crystal	symmetry	theory	remark	calculated bandgap energy [eV]	experiment
Ga₂SiSe	I-42d, No. 122	G0W0 with spin-orbit coupling	-	1.83	-
CuScS₂	P3m1, No. 156	HSE06	-	2.00	band gap 2.05 eV (powder, diffuse reflection spectroscopy)
ZnGaPS	R3m, No. 160	G0W0 with spin-orbit coupling	-	2.99	-
Ti₅NbMn₄	P4/mmm, No. 123	r²SCAN	-	0.00	-
Bi₃ScO₆	R-3, No. 148	r2SCANh	-	3.49	-
Al2HfO5	Cmcm	HSE06	-	6.82	-
SrMg₃Zn₁₂Se₁₆	I-4m2, No. 119	r2SCANh	-	2.61	-
PbIn₄Te₇	Pmn2₁, No. 31	HSE06	-	2.08	-
Sc2PtSi	Fm-3m	r²SCAN	-	0.00	-
Ba₄InTaO₈	Cmmm, No. 65	HSE06	-	4.87	-
Sr2Sn	Pnma	G0W0 with spin-orbit coupling	-	0.67	-
K₂AuSb	Cmcm, No. 63	r²SCAN	-	1.23	-
Ba(BrO₃)₂	Fdd2, No. 43	r2SCAN+rVV10	-	4.91	-
calcium ferrite-type SrIn₂O₄	-	an optimally tuned hybrid with spin-orbit coupling	-	4.05	band gap 3.6 eV (tunnel structure)
GdBiS3	Pnma	r²SCAN	-	2.04	-
PbLaCuS₃	Pnma, No. 62	HSE06	-	2.31	PbLaCuS3 (orthorhombic): band gap 1.5 eV (single crystal, approximate value)
alpha-Al₂O₃	-	r2SCAN+rVV10	-	7.14	band gap 8.7 eV (α, single crystal)
CdBe₂Se₃	Fdd2, No. 43	HSE06	-	3.36	-
andalusite-type Al₂GeO₅	-	HSE06	-	5.70	-
Rb₄BiIn(IO₃)₁₀	C2, No. 5	r2SCANh	-	4.37	-
K₂HfSe₃	Cmc2₁, No. 36	HSE06	-	2.43	-
BaTbAgS3	C2/m	DD-r2SCANH	4f levels left out	2.24	-
Y₈Sc₂₃TcO₄₈	P2, No. 3	PBE0	-	3.07	-
Ho₂SiI₂	R-3m, No. 166	HSE06	4f levels left out	0.37	-
SrO₃	Aea2, No. 41	HSE06	-	4.46	-
TiTe5	Cmcm	LDA	-	0.00	-
CsHf2(AsO4)3	R-3c	HSE06	-	6.48	-
tetragonal PbTiO₃	-	HSE06	-	2.93	-
Ag₂SnSe₃	Cc, No. 9	DD-r2SCANH with spin-orbit coupling	-	1.28	Ag2SnSe3 (phase not stated): band gap 0.81 eV (293 K, photoelectric gap, photoconductivity)
Sb(N3)3	P-1	HSE06	-	3.27	-
LaSc₂₄In₇S₄₈	R3, No. 146	r2SCANh	-	2.37	-
zircon-type CaCrO₄	-	an optimally tuned hybrid	-	4.70	-